{"formula": "CsLiCdO2", "sg": "P-1, triclinic", "case": "(010) surface plane, 22.5 Å film", "xc": "r2SCAN+D4", "conduction band minimum below the vacuum level [eV]": 2.0}
{"formula": "AgIn3Sb2Te2", "sg": "P-4m2, tetragonal", "case": "Al_In center (next to 2 Sb and 2 Te), 1 in 12", "xc": "B3LYP", "calculated widest band gap in the vicinity of the Fermi level [eV]": 0.478, "calculated HOMO-LUMO gap [eV]": 0.478}
{"formula": "HoMn2Si2", "sg": "I4/mmm, tetragonal", "case": "Ge_Si center, 25% Ge", "xc": "GGA-PBEsol", "D(E) averaged from about 0.4 eV below to about 0.4 eV above EF [states/eV per atom]": 1.416, "spin polarization near the Fermi level [%]": -62.86, "net μ_spin per cell [μB]": 14.59, "largest on-site spin moment [μB]": 3.668}
{"formula": "rubidium copper trifluoride", "case": "(100)-cut slab, about 12 Å thick", "xc": "r²SCAN", "D(E) averaged from about 0.2 eV below to about 0.2 eV above EF [states/eV per atom]": 0.253}
{"formula": "Cs2PdCuCl6", "sg": "I4/mmm, tetragonal", "case": "neutral Va_Cl center (next to 1 Cu and 1 Pd), 30-atom cell", "xc": "GGA-PBEsol", "D(E) averaged from about 0.4 eV below to about 0.4 eV above EF [states/eV per atom]": 0.238}
{"formula": "Pd4AgO8", "sg": "C2/m, monoclinic", "case": "N_O center (site 2 of 3), 1 in 16", "xc": "r²SCAN", "average bond length at the dopant site (3 nearest neighbors) [angstrom]": 2.009, "relative change in mean atomic volume [%]": 10.45}
{"formula": "DyPtGa", "sg": "Pnma, orthorhombic", "case": "(001) surface plane, 3.8 Å film", "xc": "GGA-PBEsol", "⟨dNN⟩ [angstrom]": 2.618, "slab thickness d between the centres of the outermost atoms [angstrom]": 2.530, "shortest interatomic contact [angstrom]": 2.518}
{"formula": "Ni7Ge2Si", "sg": "I4/mmm, tetragonal", "case": "(100) surface plane, 7.2 Å film", "xc": "N12", "work function φ [eV]": 4.3}
{"formula": "strontium selenate", "sg": "Cmcm, orthorhombic", "case": "(100) surface plane, 11.2 Å film", "xc": "HSEsol", "IP [eV]": 8.7}
{"formula": "VNi", "sg": "P4/mmm, tetragonal", "case": "(110) surface plane, 8.8 Å film", "xc": "GGA-PBEsol", "work function φ [eV]": 4.4}
{"formula": "Ag12InAl3", "sg": "P4/mmm", "case": "neutral Ag vacancy (site 1 of 5), 32-atom cell", "xc": "r2SCAN+D4+SOC", "D(E) averaged from about 0.4 eV below to about 0.4 eV above EF [states/eV per atom]": 0.310}
{"formula": "Ra2MgSb2", "sg": "Ibam, orthorhombic", "case": "Sn_Sb center, 1 in 12", "xc": "HSE12s", "calculated widest band gap in the vicinity of the Fermi level [eV]": 0.420, "calculated HOMO-LUMO gap [eV]": 0.420, "net μ_spin per cell [μB]": 1, "largest on-site spin moment [μB]": 0.281}
{"formula": "TiRh8", "sg": "I4/mmm, tetragonal", "case": "(110) surface plane, 17.1 Å film", "xc": "N12", "work function φ [eV]": 4.6}
{"formula": "Sn3Se2S4", "sg": "P-1, triclinic", "xc": "PET-OMat-S+D3(BJ) (machine-learned potential)", "remark": "without LO-TO splitting", "top zone-centre optical mode [cm⁻¹]": 317}
{"formula": "BaPd8P2", "sg": "C2/m, monoclinic", "case": "(001) surface plane, 7.5 Å film", "xc": "HSE", "calculated bandgap energy [eV]": 0.0}
{"formula": "LaNiCuAl2", "sg": "P4/nmm, tetragonal", "case": "(100) surface plane, 10.6 Å film", "xc": "r²SCAN", "D(E) averaged from about 0.2 eV below to about 0.2 eV above EF [states/eV per atom]": 0.754}
{"formula": "SrHfP2O8", "sg": "C2/m, monoclinic", "case": "neutral O_i center, 36-atom cell, from the pure elements", "xc": "r²SCAN", "ΔEf [eV]": 1.8}
{"formula": "Y3Co2Sn3", "sg": "C2/m", "case": "(010) surface, 6.5 Å film", "xc": "GGA-PBEsol", "γ_surf [J/m²]": 1.6}
{"formula": "LuHCl", "case": "2D sheet", "xc": "HSE", "work function φ [eV]": 2.9}
{"formula": "Zn5Cd3S2Se4Te2", "sg": "Cm, monoclinic", "xc": "r2SCAN+rVV10", "remark": "doubtful: it includes the strain energy of another functional's geometry", "ΔH_mix relative to Cd4SSe2Te (Amm2) and Zn4SSe2Te (Amm2) [meV per atom]": 19.04}
{"formula": "LaRhAl2", "case": "(001)-cut slab, about 11 Å thick (on the ordered crystal's own axes), with Sn for the outermost Al", "xc": "DFT-LDA", "work function φ [eV]": 4.3}
{"formula": "Ti2ZnSn", "sg": "I4/mmm, tetragonal", "xc": "HSE", "calculated bandgap energy [eV]": 0.0}
{"formula": "Ni3V2O8", "sg": "Cmce", "case": "Al substituting for V, 1 in 4", "xc": "HSE", "calculated widest band gap in the vicinity of the Fermi level [eV]": 0.991, "calculated HOMO-LUMO gap [eV]": 0.764, "net μ_spin per cell [μB]": 10, "largest on-site spin moment [μB]": 1.712, "experimental value": "undoped Ni3V2O8 (Kagome staircase, Cmce): band gap = 2.29 eV (single crystal, 300 K, optical absorption)"}
{"formula": "LaZn5Ga2", "sg": "Immm, orthorhombic", "case": "Sn_Ga center, 1 in 8", "xc": "r²SCAN", "substitution energy [eV]": 0.6}
{"formula": "wurtzite-kesterite Ag2ZnSiS4", "case": "Sb_S center (site 2 of 4), 1 in 16", "xc": "HSE", "substitution energy [eV]": 2.5}
{"formula": "Sc2Ti2SiGe", "sg": "Imma, orthorhombic", "xc": "PET-OMAD-S (machine-learned potential)", "heat of formation [eV/atom]": -0.8}
{"formula": "Mo5Ag2", "sg": "I4/mmm, tetragonal", "case": "neutral Mo_Ag center, 35-atom cell, Ag-rich", "xc": "HSE", "remark": "doubtful: it includes the strain energy of another functional's geometry", "ΔEf [eV]": -1.5}
{"formula": "GdZnAsO", "sg": "P4/nmm, tetragonal", "case": "(100) surface plane, 3.9 Å film", "xc": "PET-OMat-S (machine-learned potential)", "γ_surf [J/m²]": 0.6}
{"formula": "ZrSn3Se8", "sg": "P2/m, monoclinic", "case": "2D sheet, 1 layer", "xc": "r2SCAN+D3(BJ)-ATM", "heat of formation [eV/atom]": -0.6}
{"formula": "Ag4Zn3", "sg": "I4/mmm, tetragonal", "case": "neutral Va_Ag center (site 1 of 2), 35-atom cell, Zn-rich", "xc": "vdW-DF2", "remark": "doubtful: it includes the strain energy of another functional's geometry", "ΔEf [eV]": -0.6}
{"formula": "AgNiSO4F", "sg": "P-1, triclinic", "case": "neutral Va_F center, 32-atom cell, from the pure elements", "xc": "r²SCAN", "ΔEf [eV]": 5.0}
{"formula": "La9AlSn2", "sg": "P4/mmm", "case": "neutral La vacancy (site 2 of 4), 24-atom cell, from the pure elements", "xc": "GGA-PBEsol", "ΔEf [eV]": 1.4}